Simulation summary

Sc4AsBi3 (Cmmm) by r2SCAN meta-GGA => theoretical energy gap 0.00 eV
ErPt (Pnma), (010) slab, t_film = 4.4 Å by DFT (PBEsol) => net spin moment 1.29 μB per atom
ScCoC2 (P4/nmm), (100) slab, t_film = 8.3 Å by DFT-LDA (remark: doubtful: it includes the strain energy of another functional's geometry) => surface formation energy 2.83 J/m2
Cd4SnSe5 (I4/mmm) by DFT (PBEsol) => lowest optical phonon frequency at Γ (imaginary shown as negative) 32.56 1/cm
Cu5Ge (Cmmm), (100) slab, t_film = 3.6 Å by r2SCAN meta-GGA => surface formation energy 1.48 J/m2
CaY2ZrAs4 (P2/m) by r2SCAN meta-GGA => near-Fermi-level density of states (DOS, window half-width ≈ 0.4 eV) 0.138 states/eV per atom
Y4Sc3InN8 (R3m), Cu_{i}^{0}, periodic cell with 48 atoms by r2SCAN meta-GGA => greatest distance moved by any host atom 0.349 Å
ScAu2Zn (Fm-3m), (110) slab, t_film = 9.2 Å by r2SCAN meta-GGA => electron work function 4.06 eV
Sr2CuGaO3S (P4/nmm) by DD-r²SCANH => theoretical largest gap near EF 2.751 eV, theoretical HOMO-LUMO gap 2.751 eV [measured: band gap 2.43 eV (powder, diffuse reflectance)]
Mo2WAl (P4/mmm) by r2SCAN meta-GGA => second-order elastic constant C33 343.8 GPa, second-order elastic constant C44 93.41 GPa, Poisson's ratio (Voigt–Reuss–Hill average) 0.333, aggregate compressional wave velocity VP 5.688 km/s, S-wave velocity of the polycrystalline material 2.850 km/s, θD from the mean sound velocity 381.8 K
Mg3TaPd4 (P4/mmm) by HSE12s => theoretical energy gap 0.00 eV
SrYAuSe3 (Cmcm), Lu_{Y}, 16.7% Lu doping by DD-r²SCANH+SOC => theoretical largest gap near EF 2.303 eV, theoretical HOMO-LUMO gap 2.303 eV
Hf2Zr2N3 (Cm), O_{N} (site 3 of 6), 1 of 18 replaced by r2SCAN meta-GGA (remark: doubtful: this method may have relaxed the cell to another structure than the given one) => near-Fermi-level density of states (DOS, window half-width ≈ 0.4 eV) 0.406 states/eV per atom
Nb4NiAs (P4/mcc) by MACE-MPA-0 (machine-learned potential) => incompressibility 194 GPa
Ga4Al2P3Sb3 (Cm) by r2SCAN meta-GGA => unit-cell parameter a 13.55 Å, lattice constant b 4.100 Å, lattice parameter c 11.64 Å
D88 Zr5Si3, Co_{Si}, 1 of 12 replaced by HSE06 hybrid DFT => near-Fermi-level density of states (DOS, window half-width ≈ 0.4 eV) 0.475 states/eV per atom
Sr2GdRuO6 (P21/c), neutral Sr-on-Ru antisite, 40-atom cell by r2SCAN meta-GGA (remark: not the ground state) => theoretical HOMO-LUMO gap 0.029 eV
YGa3Al2 (P-3m1), v_{Ga}^{0} (10-fold site), 36 atoms per supercell, pure elements as reference by HSE06 hybrid DFT (remark: doubtful: it includes the strain energy of another functional's geometry) => E_f 1.58 eV
ordered InAs0.8Sb0.2 (Imm2) by OFR2 (remark: doubtful: it includes the strain energy of another functional's geometry) => E_f -0.28 eV/atom
CaScCuSe3 (P21/m) by DFT (PBEsol) => incompressibility 58 GPa
BaMgPt2In (I-4m2), Ni_{Pt}, 10% Ni doping by r2SCAN meta-GGA => near-Fermi-level density of states (DOS, window half-width ≈ 0.4 eV) 0.475 states/eV per atom
Nb3S4 (P63/m) by SOGGA11 => near-Fermi-level density of states (DOS, window half-width ≈ 0.4 eV) 0.438 states/eV per atom
NiSe (P-3m1), v_{Se}^{0}, periodic cell with 36 atoms by HSE12s => near-Fermi-level density of states (DOS, window half-width ≈ 0.4 eV) 0.545 states/eV per atom
NbS (P3m1), Y_{Nb}, 1 of 18 replaced by r2SCAN meta-GGA => unit-cell parameter a 3.319 Å, lattice parameter c 3.329 Å, average of the 6 shortest interatomic distances from the doping site 2.611 Å, volume change per atom 1.835 %
MnCoNi6 (C2/m), v_{Ni}^{0} (next to 1 Co, 3 Mn and 8 Ni), periodic cell with 32 atoms by r2SCAN meta-GGA => near-Fermi-level density of states (DOS, window half-width ≈ 0.4 eV) 0.840 states/eV per atom, spin polarization P close to the Fermi level -63.16 %, cell spin magnetic moment 38.75 μB, largest atomic spin magnetic moment 3.712 μB
Fe3Ni8 (C2/m) by HSE06 hybrid DFT => theoretical energy gap 0.00 eV
chalcopyrite AgInS2 (I-42d), V substituting for Ag, 10% V by PBEsol+DMFT => largest lasting magnetic moment of any d shell in the paramagnetic regime 3.730 μB, maximum short-time (τ = 0) d-shell moment 3.811 μB
RbHgBr3 (C2/m) by HSE12s => theoretical energy gap 3.54 eV
PtPdSn4 (P4/mmm), v_{Sn}^{0}, periodic cell with 24 atoms by DFT (PBEsol) => near-Fermi-level density of states (DOS, window half-width ≈ 0.4 eV) 0.398 states/eV per atom
Sr5Pb3F (Fmmm), P substituting for F, 1 in 4 by vdW-DF3-opt1 (remark: doubtful: a label or description may not fit the structure that was computed) => near-Fermi-level density of states (DOS, window half-width ≈ 0.4 eV) 0.562 states/eV per atom
NaCrSe2 (P-3m1), Mn_{Cr}, 1 of 9 replaced by HSE06 hybrid DFT => theoretical largest gap near EF 1.040 eV, theoretical HOMO-LUMO gap 0.528 eV, cell spin magnetic moment 28 μB, largest atomic spin magnetic moment 4.177 μB
Ag5InF8 (I-4) by HSE06 hybrid DFT => theoretical largest gap near EF 2.030 eV, theoretical HOMO-LUMO gap 2.030 eV